{"compound": "Bi1 La2 Sb1 Te2", "space_group": "P4̄m2", "system": "neutral Teᵢ, supercell of 24 atoms", "method": "r²SCAN0", "computed maximum gap around the Fermi energy [eV]": 0.441, "computed highest occupied to lowest unoccupied eigenvalue gap [eV]": 0.441}
{"compound": "Cd4 S1 Se1 Te2", "space_group": "P4̄m2", "system": "neutral Te_Se, supercell of 32 atoms", "method": "DD-r²SCANH", "computed maximum gap around the Fermi energy [eV]": 1.692, "computed highest occupied to lowest unoccupied eigenvalue gap [eV]": 1.692}
{"compound": "Hf5S4Se6", "space_group": "P-1", "system": "Te substituting for S (site 2 of 2), 1 in 8", "experiment": "undoped HfS0.8Se1.2 (alloy, CdI2-type layered hexagonal, P-3m1): band gap 1.54 eV (300 K, optical absorption)", "method": "PBE0", "computed maximum gap around the Fermi energy [eV]": 1.864, "computed highest occupied to lowest unoccupied eigenvalue gap [eV]": 1.864}
{"compound": "Cd3Zn3Se2Te4", "space_group": "Pm", "system": "Cl substituting for Se (next to 4 Cd), 1 in 4", "method": "r2SCAN", "computed maximum gap around the Fermi energy [eV]": 1.074, "computed highest occupied to lowest unoccupied eigenvalue gap [eV]": 0.000}
{"compound": "thoreaulite (Ta₂SnO₆)", "method": "HSE06", "computed maximum gap around the Fermi energy [eV]": 3.130, "computed highest occupied to lowest unoccupied eigenvalue gap [eV]": 3.130}
{"compound": "Cl3 I1 N1 V1", "system": "freestanding sheet", "method": "HSE06", "computed maximum gap around the Fermi energy [eV]": 2.531, "computed highest occupied to lowest unoccupied eigenvalue gap [eV]": 2.531}
{"compound": "NaCl (sodium chloride)", "system": "neutral Clᵢ, supercell of 32 atoms", "experiment": "undoped NaCl (Fm-3m): band gap 8.9 eV", "method": "r2SCAN", "computed maximum gap around the Fermi energy [eV]": 3.612, "computed highest occupied to lowest unoccupied eigenvalue gap [eV]": 1.399}
{"compound": "Ge3 N8 Si1 Sn2", "space_group": "R3m", "system": "neutral Va_Sn (4-fold site), supercell of 28 atoms", "method": "HSE06", "computed maximum gap around the Fermi energy [eV]": 1.126, "computed highest occupied to lowest unoccupied eigenvalue gap [eV]": 0.000, "total magnetic moment per cell [μB]": 4, "maximum local spin moment [μB]": 0.693}